Fe3CoPd4Ni4 (Pmm2), +0.8% biaxial strain in the (001) plane / EAM (force field) / strain energy 0.617 meV per atom / mean biaxial stress (tension positive) 0.952 GPa
AgCu$_2$Au (P3m1, #156), constrained to the AgCu$_2$In lattice / DFT (PBEsol) / average nearest-neighbour interatomic distance 2.610 angstrom / average nearest-neighbor distance at the 12-coordinate Au site 2.872 angstrom
WMo3S5Se3 (Cm), +0.75% biaxial strain in the (100) plane / GFN1-xTB (tight binding) (remark: doubtful: it relaxed to a cell whose proportions differ from the given one's by over 8%) / average volume per atom 18.5 Å³/atom
Ga$_7$P$_3$Sb$_4$ (R3m, #160), uniaxial [0001] strain of +1% / DFT (PBEsol) / a-axis lattice constant 4.114 angstrom / unit cell dimension c 71.49 angstrom / crystal density 5.078 g cm⁻³ / average nearest-neighbour interatomic distance 2.474 angstrom / shortest bond length from Sb to its first coordination sphere 2.579 angstrom / longest Sb bond length in the first coordination shell 2.671 angstrom
KLaTi2O6 (Pmm2), -2.4% uniaxial strain along [001] / DFT (PBE) / longest Ti bond length in the first coordination shell 2.029 angstrom / average Poisson strain 0.476 %
BiTaTe4 (P2/m) / DFT-LDA / density of states N(E) averaged over approximately E$_F$ ± 0.2 eV 0.308 states/eV per atom
Li$_2$PdH$_4$ (I4/mmm, #139) / DFT (PBEsol) (remark: without LO-TO splitting) / highest phonon wavenumber at q = 0 (without LO–TO splitting) 1902 1/cm
dicalcium ruthenate (Cmce, #64), uniaxial [010] strain of +1.5% / DFT (PBEsol) / a-axis lattice constant 12.42 angstrom / b 5.314 angstrom / unit cell dimension c 5.194 angstrom / crystal density 4.751 g cm⁻³ / average nearest-neighbour interatomic distance 2.052 angstrom / shortest bond length from O to its first coordination sphere 1.919 angstrom
ordered Ge$_{0.75}$Si$_{0.25}$ (P3m1, #156), biaxial ε$_∥$ = +1.2%, (0001) plane / Tersoff (force field) / softest optical mode frequency at q = 0 (negative if unstable) 78.28 1/cm
Ti$_4$CN$_2$ (I4/mmm, #139) / PET-MAD-S 1.6 (machine-learned potential) (remark: without LO-TO splitting) / highest phonon wavenumber at q = 0 (without LO–TO splitting) 704 1/cm
monoclinic aluminum orthoniobate (C2/m, #12), biaxial ε$_∥$ = -1.5%, (001) plane / HSEsol / theoretical band gap 5.08 eV
Ag$_2$ZnSiH$_8$ (P3m1, #156), constrained to the Ag$_2$ZnGeH$_8$ lattice / DFT-LDA / theoretical band gap 0.00 eV
CuPbH4 (#123), on the lattice of PbCdH4 / DFT (PBE) / average nearest-neighbour interatomic distance 1.402 angstrom / average nearest-neighbor distance at the 8-coordinate Cu site 1.931 angstrom
ordered In$_{0.5}$Ga$_{0.5}$N (P-4m2, #115) / DFT (PBEsol) / theoretical minimum direct energy gap 0.293 eV; vs measured: In0.5Ga0.5N (alloy, wurtzite, P63mc): band gap = 1.75 eV (film, 295 K, optical absorption)
Ta2Nb2VMoN6 (P-6), +3% uniaxial strain along [0001], other dimensions held / r²SCAN+rVV10 / theoretical band gap 0.00 eV
Cu2AgSn (Fm-3m), +4.5% shear strain between [110] and [001] / MACE-MPA-0 (machine-learned potential) / strain energy 4.866 meV per atom / shear stress σ$_s$ 2.162 GPa
rock-salt CaO (Fm-3m), at 9 GPa / DFT (r2SCAN) / T$_m$ 3900 K; vs measured: CaO (Fm-3m): melting point = 2927 °C, or 3200 K (adopted intermediate of three solar-furnace measurements, uncertainty 50 K)
SnPtSe$_4$ (P-3m1, #164) / PBE+D3(BJ) / a-axis lattice constant 3.811 angstrom / unit cell dimension c 10.76 angstrom / crystal density 7.728 g cm⁻³ / average nearest-neighbour interatomic distance 2.630 angstrom
SnSi$_4$CGe$_4$ (R3m, #160) / DFT (PBEsol) / formation energy per atom 0.29 eV per atom
LiPb$_2$O$_6$I (Fm-3m, #225), +3% biaxial strain in (111), no Poisson relaxation / DFT (PBE) / strain energy 10.99 meV per atom / mean biaxial stress (tension positive) 4.095 GPa
CaZnO$_2$ (P3m1, #156) / DFT (PBEsol) / average volume per atom 14.4 Å³/atom
ordered Mg$_{0.5}$Cd$_{0.5}$S (P3m1, #156) / RPBE / theoretical band gap 2.12 eV
TiSnS$_4$, sheet, under an in-plane biaxial strain of +2.4% / DFT (PBEsol) / EA 6.36 eV
NiAs-type CrTe (P63/mmc) / DFT (PBEsol) (remark: not the ground state) / density of states N(E) averaged over approximately E$_F$ ± 0.2 eV 1.202 states/eV per atom / maximum atom-resolved spin moment 3.098 Bohr magnetons; vs measured: ordered moment = 2.45 μB (NiAs type, for Cr)